Computed values

- TiC2O6 [C222, #21]: optB88-vdW enthalpy of formation -1.66 eV/atom
- InSb [P4/mmm]: r2SCAN+rVV10 enthalpy of formation 0.03 eV/atom; vs measured: InSb (zincblende, F-43m): formation enthalpy -30.5 kJ/mol (300 K)
- A15 V3Pt [Pm-3n], +2% uniaxial strain along [001]: MEAM (force field) volume 14.1 Å³ per atom; vs measured: unstrained V3Pt (Pm-3n): volume 13.95 Å³/atom (diffraction)
- InCuGa2O4 [P-6m2, #187]: r²SCAN G_Hill 73.50 GPa, Hill Young's modulus E_H 191.7 GPa, second-order elastic constant C11 271.2 GPa, second-order elastic constant C12 93.88 GPa, second-order elastic constant C13 78.41 GPa, second-order elastic constant C33 449.7 GPa
- IrWO5 [Amm2]: r²SCAN total magnetic moment per atom 0.00 μ_B/atom
- HgCd3S4 [Pm, #6], at a pressure of 4.5 GPa: LDA calculated E_g^dir 0.922 eV
- SnGe [R3m, #160]: GGA-PBEsol lattice parameter a 4.316 angstrom, cell parameter along the c axis 42.71 angstrom, ρ 5.532 g/cm³, mean nearest-neighbour distance 2.628 angstrom, shortest Sn–X distance (X in the first shell) 2.631 angstrom, longest Sn bond length in the first coordination shell 2.754 angstrom
- rock salt InN [Fm-3m, #225]: GFN1-xTB (tight binding) volume 14.3 Å³ per atom; vs measured: InN (P63mc): volume 15.39 Å³/atom (diffraction)
- Zr5CoSb9 [P4/n, #85]: GGA-PBE volume 23.2 Å³ per atom
- BaSr2Zr3O9 [P4/mmm]: r2SCAN+rVV10 (remark: doubtful: it includes the strain energy of another functional's geometry) enthalpy of formation -3.68 eV/atom
- SnO2 [P4_2/nmc, #137]: GGA-PBE (remark: doubtful) min. optical phonon freq. at Γ (imag. as negative) 35.26 cm^-1
- GaAl4P4As [R3m]: LDA electron effective mass 0.33 mₑ
- Ni4SiGe3 [Pmn2_1, #31], +1.5% strain applied along the [001] axis: SCAN mean density of states in a window of roughly ±0.4 eV centred on E_F 0.307 states/eV per atom
- ScAlO3 [R32, #155]: MACE-MPA-0 (machine-learned potential) bulk modulus B 190 GPa; vs measured: ScAlO3 (orthorhombic perovskite, Pnma): bulk modulus 232 GPa (298 K)
- cubic CuRh2O4, (001) plane strained biaxially by -0.5%: GGA-PBEsol total magnetic moment per atom 0.10 μ_B/atom
- TaC [P6_3mc, #186]: GGA-PBE mean density of states in a window of roughly ±0.4 eV centred on E_F 0.421 states/eV per atom
- CuAl2CGe [P3m1, #156]: GGA-PBE (remark: doubtful) volume 15.1 Å³ per atom
- half-Heusler ZrCoBi, -1.5% strain applied along the [110] axis: GGA-PBEsol elastic strain energy 2.259 meV atom⁻¹, σ_uniaxial (tensile > 0) -2.476 GPa
- Si4C3Ge [P-43m, #215]: PBE+D3(BJ) calculated energy gap 0.00 eV
- zinc blende CdTe: HSE06+D3(BJ) calculated E_g^dir 1.553 eV; vs measured: band gap 1.49 eV (zincblende, 298 K, direct)
- TiTaNbCo9 [Amm2, #38]: SevenNet-0 (machine-learned potential) bulk modulus B 203 GPa
- CdZnSSe [P3m1, #156], -0.8% strain applied along the [0001] axis: r²SCAN (remark: without LO-TO splitting) highest Γ-point phonon frequency 283 cm^-1
- Mg4NAsCl2 [I-4m2]: AM05 electron effective mass 0.19 mₑ
- NbFe6Ge6 [P6/mmm, #191], spins antiparallel between neighbouring (0001) planes: GGA-PBE volume 13.6 Å³ per atom; vs measured: NbFe6Ge6 (P6/mmm): volume 13.40 Å³/atom (diffraction)
- Hf2VC3 [P2/m]: LDA (VWN) mean density of states in a window of roughly ±0.4 eV centred on E_F 0.351 states/eV per atom
- NaNi2O3 [C2/m, #12]: PBE+U lattice parameter a 5.314 angstrom, lattice parameter b 8.979 angstrom, cell parameter along the c axis 5.334 angstrom, lattice parameter β (conventional cell) 110.8 °
- HfTiO4 [Pmmn, #59], at a pressure of 20 GPa: GGA-PBE (remark: doubtful) m_h* (harmonic average over directions) 1.097 mₑ
- Al3P2As [P3m1, #156], in the unit cell of Ga3P2As: PBE+D3 calculated E_g^dir 2.353 eV
- MnPd2 [Pnma, #62]: GGA-PBE total magnetic moment per atom 0.00 μ_B/atom
- HfZr2TiO8 [C222, #21], C222 ordered phase, 100% dissimilar pairs: r²SCAN lattice parameter a 5.574 angstrom, lattice parameter b 10.42 angstrom, cell parameter along the c axis 5.580 angstrom, ρ 5.503 g/cm³, mean nearest-neighbour distance 2.012 angstrom
- rhombohedral BaTiO3 [R3m]: rigid-ion Morse (force field) E − E(P4mm) 0.00 meV atom⁻¹
- ZnGeSi2O7 [C2]: rigid-ion Morse (force field) bulk modulus B 179 GPa